| Formula | Space group | Case | Method | V/N [Å³ per atom] | lab value |
|---|---|---|---|---|---|
| KNbO₃ (potassium metaniobate) | Pm3̄m | (001) plane strained biaxially by +1.5% | CHGNet 0.3.0 (machine-learned potential) | 13.7 | unstrained KNbO3 (P4mm): volume = 12.98 Å³/atom (diffraction) |
| LaFeSi | P4/nmm | +1% axial strain in the [110] direction | r²SCAN | 20.2 | - |
| V6CoCu | P-6m2 | - | PBE | 13.0 | - |
| Sn₂GeSi | P4̄m2 | pressurized to 3 GPa | PET-MAD-S 1.6 (machine-learned potential) | 26.8 | - |
| La₂BiF₂Cl | P4mm | - | PET-MAD-S 1.6 (machine-learned potential) | 22.7 | - |
| V₂WMoS₈ | Pmm2 | - | optB88-vdW | 17.8 | - |
| MnRuAs | P-62m | -1.5% biaxial strain in the (0001) plane | PBEsol | 14.1 | unstrained MnRuAs (P-62m): volume = 14.76 Å³/atom (diffraction) |
| Ba₂BiTaO₆ | P4/mmm | - | PBE | 16.5 | - |
| Al₅PAs₃Sb | Imm2 | (001) plane strained biaxially by -1.2% | GFN1-xTB (tight binding) | 22.0 | - |
| Ga₃Al₂Sb₅ | R3m | pressurized to 1.5 GPa | PBE | 29.2 | - |
| Rb₂AgInBr₆ | Fm3̄m | (001) plane strained biaxially by -1.2% | PET-OMat-S (machine-learned potential) | 34.0 | - |
| NiFe | Pm-3m | - | PET-OMat-S (machine-learned potential) | 11.4 | NiFe (P4/mmm): volume = 11.49 Å³/atom (diffraction) |
| δ-tungsten monocarbide | - | (0001) plane strained biaxially by +1.5% | r²SCAN | 10.6 | unstrained WC (P-6m2): volume = 10.38 Å³/atom (300 K, diffraction) |
| AlGaN₂ | P3m1 | - | PBEsol | 11.2 | - |
| NaPb3 | Pm-3m | - | LDA | 27.3 | volume = 28.93 Å³/atom (diffraction) |
| VO2 | P-3m1 | - | LDA | 10.2 | VO2 (P21/c): volume = 9.79 Å³/atom (diffraction) |
| NbTi₃Si₂Ge₂ | Pmmm | pressurized to 5 GPa | PET-OMat-S (machine-learned potential) | 15.2 | - |
| Ca₂PH | P6̄m2 | pressurized to 6 GPa | r²SCAN | 23.8 | - |
| SiSn | F4̄3m | - | GFN1-xTB (tight binding) | 27.5 | - |
| CoNiSi | F4̄3m | - | r²SCAN | 12.7 | - |
| zinc-blende copper monoxide | - | pressurized to 1 GPa | LDA | 10.6 | CuO (C2/c) at ambient pressure: volume = 10.13 Å³/atom (diffraction) |
| Mg₃GaN | Pm3̄m | - | RPBE | 16.4 | - |
| ZnHgSTe | R3m | - | PBE | 28.4 | - |
| Ba₂LiScO₄ | P4/mmm | (001) plane strained biaxially by -0.5% | MACE-MPA-0 (machine-learned potential) | 17.5 | - |